{"compound": "LaAl₂ (lanthanum dialuminide)", "space_group": "P6₃/mmc", "method": "r²SCAN", "average volume per atom [Å^3/atom]": 22.5}
{"compound": "WNi₆In", "space_group": "P3̄m1", "method": "r²SCAN", "average volume per atom [Å^3/atom]": 12.1}
{"compound": "Ta2NbBi", "space_group": "P4/nmm", "method": "r²SCAN", "average volume per atom [Å^3/atom]": 21.6}
{"compound": "BaSnTeSe", "space_group": "P4/nmm", "method": "optB86b-vdW", "average volume per atom [Å^3/atom]": 34.2}
{"compound": "Cd₂Zn₂PSeSBr", "space_group": "P222₁", "method": "r²SCAN", "average volume per atom [Å^3/atom]": 25.0}
{"compound": "Cs₂SrTaO₄F", "space_group": "P4/nmm", "method": "r²SCAN", "average volume per atom [Å^3/atom]": 24.1}
{"compound": "KHf4Cu2Si4P2Se2F", "space_group": "I4/mmm", "method": "r2SCAN+rVV10", "average volume per atom [Å^3/atom]": 17.7}
{"compound": "TiS₂ (titanium disulfide)", "space_group": "C2/m", "method": "r2SCAN+rVV10", "average volume per atom [Å^3/atom]": 20.7, "measured": "TiS2 (P-3m1): volume 19.14 Å³/atom (diffraction)"}
{"compound": "Sr₂Ga₂O₅", "space_group": "P2₁/c", "method": "r²SCAN", "average volume per atom [Å^3/atom]": 15.2}
{"compound": "LaAs₂P₃", "space_group": "P2₁/m", "method": "r²SCAN", "average volume per atom [Å^3/atom]": 22.5}
{"compound": "LiSbTe₂", "space_group": "R3̄m", "method": "r2SCANh", "average volume per atom [Å^3/atom]": 28.5}
{"compound": "Sc₂VC₂", "space_group": "P3̄m1", "method": "r²SCAN", "average volume per atom [Å^3/atom]": 13.4}
{"compound": "RbAlTiO4", "space_group": "P63", "method": "r2SCAN+rVV10", "average volume per atom [Å^3/atom]": 16.8}
{"compound": "Sr₃LaAl₂Ta₂O₁₂", "space_group": "P4̄m2", "method": "r²SCAN", "average volume per atom [Å^3/atom]": 11.9}
{"compound": "TiMoGa2Ge2", "space_group": "P1", "method": "r²SCAN", "average volume per atom [Å^3/atom]": 15.4}
{"compound": "Zr₅Ge₄", "space_group": "P6₃/mcm", "method": "r²SCAN", "average volume per atom [Å^3/atom]": 19.1}
{"compound": "Mg₃Ir₈Ge₄", "space_group": "Pm3̄m", "method": "r²SCAN", "average volume per atom [Å^3/atom]": 14.3}
{"compound": "(CH₄)₃(S₆)", "space_group": "R3", "method": "r2SCAN+rVV10", "average volume per atom [Å^3/atom]": 13.4}
{"compound": "IrAlSi", "space_group": "F4̄3m", "method": "r²SCAN", "average volume per atom [Å^3/atom]": 15.8}
{"compound": "Ni4Ga3Si", "space_group": "R3", "method": "r²SCAN", "average volume per atom [Å^3/atom]": 11.9}
{"compound": "Ca₄SiTe₂", "space_group": "I4̄2d", "method": "r²SCAN", "average volume per atom [Å^3/atom]": 29.2}
{"compound": "Mo₃ReAsTe₇", "space_group": "Pm", "method": "r2SCANh", "average volume per atom [Å^3/atom]": 28.0}
{"compound": "Co₃IrGe₃Sb₆Se₃", "space_group": "R3", "method": "r2SCAN+rVV10", "average volume per atom [Å^3/atom]": 20.9}
{"compound": "LiMoO₂(AsO₄)", "space_group": "Pna2₁", "method": "r2SCAN+rVV10", "average volume per atom [Å^3/atom]": 11.2, "measured": "volume 11.39 Å³/atom (diffraction)"}